Compound & Symmetry & System & Functional & Remark & Result & experimental value \\
\hline
NaRu2O4 & Pnma & - & Meep, on r²SCAN & - & contrast of the reticle's dense line/space pattern 99.8 %; mask ΔBF between two pitches 11.5 nm & - \\
zinc-blende GaP & F-43m & - & r2SCAN & - & optical dielectric constant calculated with r2SCAN 9.32 & electronic permittivity = 9.11 \\
hexagonal Y₃Pt₂In₃ & P6̄2m & - & r²SCAN+rVV10 & - & elastic shear modulus 40 GPa; modulus of elasticity 105 GPa & - \\
monoclinic YCu₂ScTe₄ & P2/m & - & HSE06 & - & net spin moment 0.00 μB/atom & - \\
orthorhombic K₃AuSn₄ & Pmmn & - & r²SCAN+rVV10 & - & theoretical density 4.66 g/cc; formation energy with respect to competing phases -21 meV atom⁻¹; cohesive energy (E_coh) 2.90 eV/atom & - \\
Bi3AsTe6 & Pm & - & r²SCAN+rVV10 & - & net spin moment 0.00 μB/atom & - \\
monoclinic CoMnV₄O₁₂ & C2 & - & HSE06, on the structure from r²SCAN+U & - & electronic dielectric constant 4.11 & - \\
monoclinic ScTi₄N₅ & C2/m & - & isotropic Eliashberg theory in r²SCAN & - & Tc (isotropic Migdal–Eliashberg) 5.9 K & - \\
tetragonal Cu₂BeSnTe₄ & I4̄ & - & r²SCANh & - & calculated lowest direct bandgap 1.05 eV; theoretical density 5.89 g/cc; formation energy with respect to competing phases 0 meV atom⁻¹ & - \\
hexagonal La(OH)₃ & P6₃/m & - & r2SCAN & - & atomic volume 10.2 Å³/atom & - \\
tetragonal CaCuF₄ & I4/mcm & - & HSE06 & without scattering by spins & a-axis lattice thermal conductivity at room temperature (BTE, HSE06) 3.99 W m⁻¹ K⁻¹; lattice contribution to the thermal conductivity along b at room temperature (Boltzmann transport, HSE06 hybrid functional) 3.99 W m⁻¹ K⁻¹; c-axis κl at room temperature obtained by solving the BTE at the HSE06 level 4.51 W m⁻¹ K⁻¹; average isotopically pure lattice thermal conductivity at room temperature (BTE, HSE06) 4.18 W m⁻¹ K⁻¹; largest principal value of the lattice thermal conductivity tensor at room temperature (HSE06, phonon BTE) 4.51 W m⁻¹ K⁻¹ & - \\
Nd4OS4Cl2 & Cmc21 & - & r²SCAN+rVV10 & 4f moments left out & net spin moment 0.00 μB/atom & - \\
tetragonal AgCuHgSnS₄ & I4̄ & - & r2SCAN & without scattering by electrons & r2SCAN phonon thermal conductivity in the a direction at room temperature from Boltzmann transport theory 1.06 W m⁻¹ K⁻¹; κ_lat,b (300 K, BTE, r2SCAN) 1.06 W m⁻¹ K⁻¹; c-axis lattice thermal conductivity at room temperature from the Boltzmann transport equation with r2SCAN 0.86 W m⁻¹ K⁻¹; direction-averaged phonon thermal conductivity of the isotopically pure crystal at room temperature from the Boltzmann transport equation with r2SCAN 1.00 W m⁻¹ K⁻¹; lattice contribution to the thermal conductivity at room temperature, maximized over direction (Boltzmann equation, r2SCAN functional) 1.06 W m⁻¹ K⁻¹ & - \\
rhombohedral HoTaC₂ & R3̄m & - & PBEsol & 4f moments left out & net spin moment 0.00 μB/atom & - \\
orthorhombic Cu₂Al & Cmcm & - & isotropic Eliashberg theory in r²SCAN & - & Tc (isotropic Migdal–Eliashberg) 0.0 K & - \\
Ag2ZnSiTe4 & I-4 & - & r2SCAN & - & theoretical density 5.69 g/cc; formation energy with respect to competing phases -7 meV atom⁻¹; cohesive energy (E_coh) 2.85 eV/atom & - \\
hexagonal LuBeGe & P6̄m2 & - & r²SCAN+rVV10 & - & elastic shear modulus 92 GPa; modulus of elasticity 212 GPa & - \\
tetragonal Ga₂Te₅ & I4/m & (100)-oriented surface & r²SCAN+rVV10 & - & specific surface energy 0.33 J/m2 & - \\
chalcopyrite BeGeAs₂ & - & - & DD-RSH-CAM with spin-orbit coupling & - & calculated DD-RSH-CAM direct–fundamental gap difference Eg,dir − Eg 0.37 eV & - \\
rhombohedral CdAl₁₀O₁₆ & R3m & temperature: 300, mass of: Cd, mass: 65.4 & Boltzmann equation in the hybrid HSE06, with Cd's mass set to 65.4 & - & orientationally averaged κph at room temperature from the BTE with HSE06 force constants and an artificial mass for one element 11.82 W m⁻¹ K⁻¹; lattice thermal conductivity along the most conductive direction at room temperature from the Boltzmann transport equation (HSE06, atomic mass of one element changed) 13.24 W m⁻¹ K⁻¹; lowest directional κL at room temperature from the HSE06 phonon Boltzmann transport equation with one element's mass modified 11.11 W m⁻¹ K⁻¹; lattice thermal conductivity anisotropy ratio κ_max/κ_min at room temperature (BTE, HSE06, one element's mass changed) 1.19; average κL without isotope scattering at room temperature (HSE06 BTE, one element's mass modified) 11.89 W m⁻¹ K⁻¹; phonon ⟨Γ/ω⟩ at room temperature (HSE06, BTE, modified mass for one element) 1.23 % & - \\
B2 NiAl & Pm-3m & - & PBEsol & - & incompressibility 174 GPa & bulk modulus = 166 GPa \\
Mg2GeO4 & Fd-3m & (210) surface & r2SCAN & - & specific surface energy 1.92 J/m2 & - \\
Zr2SbO2 & I4/mmm & - & Ziman's formula (on r²SCAN's electron-phonon coupling, with PBEsol's spin-orbit correction) & - & (1/ρ)(dρ/dT) of the phonon-limited resistivity at room temperature in r2SCAN with any SOC correction 0.407 % per K & - \\
orthorhombic Sc₃BO₆ & Pnma & element: O & the Bethe-Salpeter equation for an X-ray absorption spectrum (on r²SCAN's bands) & at one of O's 4 sites & σ_abs at the first O K-edge XAS peak (BSE) 1.30 Mb & - \\
Si2Se & Ama2 & (010) surface & r2SCAN & - & specific surface energy 0.75 J/m2 & - \\
cubic LiMgIrIn & F4̄3m & spin-orbit: if heavy & the Boltzmann equation for a metal (on r²SCAN's electron-phonon coupling, with PBEsol's spin-orbit correction) & - & ρph(300 K) 7.26 μΩ cm; lowest principal value of ρe-ph at room temperature from r2SCAN with any correction for spin-orbit interaction 7.26 μΩ cm; r2SCAN electrical resistivity anisotropy ratio (max/min, including any SOC correction) 1.00; r2SCAN electron mean free path at room temperature, including any spin-orbit correction 15.6 nm; Drude relaxation time at room temperature (r2SCAN, with any spin-orbit correction) 16.7 fs; r2SCAN resistivity of a square wire of width 8 nm at room temperature, including any spin-orbit correction 22.5 μΩ cm & - \\
hexagonal LaRh₆Si₄ & P6̄m2 & - & r2SCAN & - & atomic volume 14.8 Å³/atom & - \\
LaIrAs & I41md & gap: HSE06, wavelength: 193, period: 100, width: 30, height: 150 & r²SCAN, with independent particles & - & n_film(193 nm) 1.98; extinction coefficient κ of the film at a wavelength of 193 nm 1.97 & - \\
cubic V₇Pt & Im3̄m & - & r2SCAN & - & atomic volume 13.3 Å³/atom & - \\
monoclinic Pb₂OSe & P2₁/m & - & G₀W₀@r²SCAN (with r²SCAN's spin-orbit coupling added) & - & calculated G0W0+SOC direct band gap 2.04 eV; calculated minimum direct gap minus fundamental gap from G0W0 with spin-orbit coupling 0.00 eV & - \\
tetragonal CdSiP₂ & I4̄2d & temperature: 300, grain: 20 & PBEsol & - & lattice thermal conductivity κl parallel to c at room temperature from Boltzmann transport calculations with the PBEsol functional 11.15 W m⁻¹ K⁻¹ & thermal conductivity = 13.6 W/(m K) (chalcopyrite, single crystal) \\
monoclinic Ca₈Mn₃N₈ & C2/m & - & r2SCAN & - & hyperbolic bandwidth 0.05 eV; metric chroma (C*) 3; lightness L* 57; CIELAB a* 1; color coordinate b* -3; solar absorptivity of a planar surface 76 % & - \\